DFT results

Pt5NiGe3Si [Amm2]
functional: r²SCAN
volume: 15.4 Å³ per atom

tin silicide Sn2Si [P3m1]
functional: PET-OMat-S (machine-learned potential)
lowest optical phonon at the zone centre (negative if imaginary): 34.05 cm⁻¹

GeSb2S4 [I-4m2]
functional: rev-vdW-DF2
energy relative to the R3m structure: 54.45 meV/atom

hafnium tantalum niobium carbide HfTa2NbC4 [Cm], (001)-plane biaxial strain: -0.75%
functional: r2SCAN+rVV10
density of states within about 0.2 eV of the Fermi level: 0.289 states/eV per atom

HfZr3Se8 [C2/m], +2.4% uniaxial strain along [100]
functional: r²SCAN
longest distance from Zr to its first shell of neighbours: 2.988 Å
mean transverse strain: -0.353 %

NaCl-type NaI, (110)-plane biaxial strain: +2.4%
functional: GW (G0W0@LDA)
calculated smallest direct gap: 5.489 eV
experiment: unstrained NaI (Fm-3m): band gap 5.8 eV

MgZnGe2O6 [R3], on the lattice of MgZnSn2O6
functional: r²SCAN
elastic Debye temperature: 398.2 K

Zr3Ge3N8 [Imm2], uniaxial strain ε = +1% along [001]
functional: MACE-MPA-0 (machine-learned potential)
energy relative to the unstrained cell: 0.423 meV/atom
uniaxial stress, positive in tension: 1.029 GPa

zirconium selenide ZrSe2 [Pca21]
functional: HSE03
calculated smallest direct gap: 1.363 eV
experiment: ZrSe2 (P-3m1): smallest direct gap 1.61 eV

CuAu-ordered InGaP2 [P-4m2], (001)-plane biaxial strain: +2%, cell clamped out of plane
functional: PBE
mean distance to the nearest neighbour: 2.483 Å
shortest distance from P to its first shell of neighbours: 2.450 Å
longest distance from P to its first shell of neighbours: 2.584 Å

strontium niobium titanium oxide Sr2NbTiO6 [P4/mmm]
functional: PBEsol
lattice constant a: 5.591 Å
lattice constant c: 3.970 Å
density: 5.513 g/cm³
mean distance to the nearest neighbour: 2.138 Å
shortest distance from Nb to its first shell of neighbours: 1.985 Å
longest distance from Nb to its first shell of neighbours: 1.987 Å

Ba2Hf2N3H3 [P-4m2]
functional: PBE
hole mass (harmonic mean over directions): 0.673 m_e

LiAuS [Fddd]
functional: PBE
longest distance from Au to its first shell of neighbours: 2.333 Å

BaPbZr2O6 [Pmm2], -0.5% uniaxial strain along [010]
functional: HSE06@PBE
calculated band gap: 4.96 eV

cubic Na3SbSe4, (001)-plane biaxial strain: +2%
functional: MACE-MPA-0 (machine-learned potential)
volume: 28.0 Å³ per atom
experiment: unstrained Na3SbSe4 (I-43m): volume 26.38 Å³/atom (diffraction)

AsF5 [I4/m], (001)-plane biaxial strain: -1.6%
functional: PBE+D3
remark: doubtful: it relaxed to a cell whose proportions differ from the given one's by over 8%
volume: 12.0 Å³ per atom
experiment: unstrained AsF5 (P63/mmc): volume 15.42 Å³/atom (diffraction)

indium gallium telluride InGa3Te4 [P3m1]
functional: PET-OMat-S+D3(BJ) (machine-learned potential)
elastic constant C44: 12.13 GPa
Poisson's ratio (Hill average): 0.248

AsSbSeTe2, ultrathin sheet
functional: HSE06
calculated smallest direct gap: 1.071 eV

SrPd2AsGe [I4mm]
functional: PET-MAD-S 1.6 (machine-learned potential)
formation energy: -0.81 eV per atom

Sc-Cu compound ScCu2 [I4/mmm]
functional: PBE
resistivity times mean free path, ρλ (in the basal plane): 13.09 10⁻¹⁶ Ω m²
resistivity times mean free path, ρλ (along c): 15.03 10⁻¹⁶ Ω m²

Fe-Ni compound Fe2Ni [I4/mmm]
functional: PW91
density of states within about 0.2 eV of the Fermi level: 0.779 states/eV per atom
mean Fermi velocity: 3.631 10⁵ m/s
spin polarisation near the Fermi level: -13.75 %
largest spin moment on one atom: 2.432 μB

ZrCdH3 [Cmcm]
functional: PBEsol
density of states within about 0.2 eV of the Fermi level: 0.250 states/eV per atom

Pd-Cu-Sn compound Pd5CuSn6 [P-3m1], constrained to the Au5CuSn6 lattice
functional: LDA
mean distance to the nearest neighbour: 2.734 Å
mean distance from the Pd site to its 8 nearest neighbours: 2.786 Å

β-LaSc3B4O12 [R32]
functional: r2SCAN+rVV10
calculated smallest direct gap: 5.060 eV

TlNiO2F2 [P21/m]
functional: r²SCAN
largest spin moment on one atom: 1.040 μB

Al3PAs2 [P3m1], at 3 GPa
functional: PBEsol
static dielectric constant: 10.9

Ag2TaNbO6 [R3], +4.5% biaxial strain in the (0001) plane
functional: PBE
volume: 13.2 Å³ per atom

indium gallium nitride InGa2N3 [R3]
functional: PBE
volume: 13.1 Å³ per atom

CsCl-type LiHg [Pm-3m]
functional: PW91
volume: 17.4 Å³ per atom
experiment: volume 17.76 Å³/atom (diffraction)

Al2NAs [Pmn21], +2% [100] uniaxial strain, lateral dimensions fixed
functional: PET-MAD-S 1.6 (machine-learned potential)
energy relative to the unstrained cell: 3.581 meV/atom
uniaxial stress, positive in tension: 3.617 GPa

cubic LaAlO3 [Pm-3m], +3% uniaxial strain along [110], other dimensions held
functional: WC
mean electron effective mass: 0.57 electron masses

hafnium zirconium molybdenum nitride Hf2ZrMoN4 [P3m1], (0001)-plane biaxial strain: -2%
functional: PBEsol
density of states within about 0.2 eV of the Fermi level: 0.397 states/eV per atom
energy relative to the unstrained cell: 12.66 meV/atom
mean in-plane stress, positive in tension: -9.696 GPa